First-principles data

Q: What does HSE06@PBE give for Al2PSb [P3m1, #156] (at a pressure of 1 GPa)?
A: The theoretical smallest direct gap is 0.927 eV.

Q: What does LDA (VWN) give for ZnS [P63/mmc, #194] (remark: doubtful: it includes the strain energy of another functional's geometry)?
A: The energy relative to the zinc blende structure is 300.9 meV/atom.

Task: estimate the PET-OMat-S (machine-learned potential) result for AlGa2InP4 [I-42m, #121].
Answer: formation energy -0.42 eV per atom

Task: estimate the DFT-PBEsol result for TaNb2CN2 [P3m1, #156].
Answer: density of states within about 0.2 eV of the Fermi level 0.397 states/eV per atom, shear modulus (Hill average) 208.2 GPa, Young's modulus (Hill average) 515.1 GPa, elastic constant C11 587.6 GPa, elastic constant C12 207.4 GPa and elastic constant C13 134.7 GPa

Q: What does DFT-PBEsol give for ZnBeSe2 [R3m, #160] (+1.5% (0001) biaxial strain, out-of-plane dimension fixed)?
A: The electron effective mass is 0.15 electron masses.

Q: What does DFT-r2SCAN give for NbTaC [P3m1, #156]?
A: The volume is 14.0 Å³ per atom.

Task: estimate the DFT-PBEsol result for Al (at a pressure of 12 GPa).
Answer: elastic constant C44 67.04 GPa, Poisson's ratio (Hill average) 0.309, longitudinal speed of sound in a polycrystal 8.246 km/s, transverse speed of sound in a polycrystal 4.335 km/s and elastic Debye temperature 592.4 K
When Al (Fm-3m) at ambient pressure is measured, the longitudinal speed of sound is 6320 m/s (acoustic wave velocities) and the Debye temperature is 375 K. When Al (cubic, Fm-3m) at ambient pressure is measured, the C44 is 28.5 GPa (single crystal, 298 K). When Al (fcc, Fm-3m) at ambient pressure is measured, the Poisson's ratio is 0.35 and the transverse speed of sound is 3.13 km/s (resonant ultrasound spectroscopy).

Q: What does DFT (LDA) give for PdLi2Sb [F-43m, #216]?
A: The density of states within about 0.2 eV of the Fermi level is 0.301 states/eV per atom, the mean Fermi velocity is 8.266 10⁵ m/s, the shear modulus (Hill average) is 33.55 GPa, the Young's modulus (Hill average) is 88.72 GPa, the elastic constant C11 is 100.3 GPa and the elastic constant C12 is 74.74 GPa.